* ZnRhCo2C (space group P4/mmm): PBEsol+SOC net magnetic moment μ 0.20 μB/atom
* CoNi2 (space group Cmcm): r²SCAN net magnetic moment μ 1.12 μB/atom
* L10 CoPt (space group P4/mmm), -1.5% biaxial strain in the (001) plane: r²SCAN net magnetic moment μ 1.20 μB/atom; vs experiment: unstrained CoPt (P4/mmm): net moment = 1.2 μB/atom
* Cr2BiTe6 (space group P-31m), spins alternating (11-20) planes: PBEsol net magnetic moment μ 0.00 μB/atom